* L21 Ni2MnGa: r²SCAN average volume per atom 12.0 Å³ per atom
* AgCdInSe3 (No. 8): HSE average volume per atom 28.6 Å³ per atom
* Sc4Ir7Ge6 (No. 229): r²SCAN average volume per atom 15.9 Å³ per atom
* VCo4Be3 (No. 123): r²SCAN average volume per atom 9.2 Å³ per atom
* Ag2SiS3 (No. 36): HSE average volume per atom 21.7 Å³ per atom
* LaBi (No. 225), without spin polarization: r²SCAN average volume per atom 37.0 Å³ per atom
* KPd2Se3 (R-3m): r²SCAN average volume per atom 25.5 Å³ per atom
* InSb3Se6 (No. 11): r2SCAN+rVV10 average volume per atom 27.6 Å³ per atom
* BiScO4 (No. 109): r²SCAN average volume per atom 13.0 Å³ per atom
* Ca4Au5Ge3 (No. 8): r²SCAN average volume per atom 21.4 Å³ per atom
* Sr2VO4 (No. 227): HSE average volume per atom 15.1 Å³ per atom; vs experimental value: Sr2VO4 (I4/mmm): volume = 13.22 Å³/atom (diffraction)
* Ca2LaTaO6 (No. 7): r²SCAN average volume per atom 13.6 Å³ per atom
* NdGaSb2 (No. 122): r²SCAN average volume per atom 26.8 Å³ per atom
* chalcopyrite CdGeAs2 (I-42d): HSE06+D3 average volume per atom 24.2 Å³ per atom
* Ag2HgGeSe2S2 (C2): r2SCAN+rVV10 average volume per atom 24.3 Å³ per atom
* rutile-type VF2: r2SCAN+rVV10 average volume per atom 12.2 Å³ per atom; vs experimental value: volume = 12.44 Å³/atom (diffraction)